Simulation summary

Compound & Symmetry & Case & Theory & Calculated smallest direct gap [eV] & observed \\
\hline
ordered Mg0.25Zn0.75O & #121 & +2.4% (001) biaxial strain, out-of-plane dimension fixed & PBE0@PBE & 3.642 & Mg0.25Zn0.75O (alloy, P63mc): band gap = 3.83 eV (film, optical absorption) \\
ZrSnS4 & - & sheet & r²SCAN & 1.218 & - \\
TiSSe & #156 & lattice fixed to that of HfSSe & HSE & 1.053 & - \\
ScTaO4 & Cmmm & -2.4% biaxial strain in the (001) plane & SCAN & 2.987 & - \\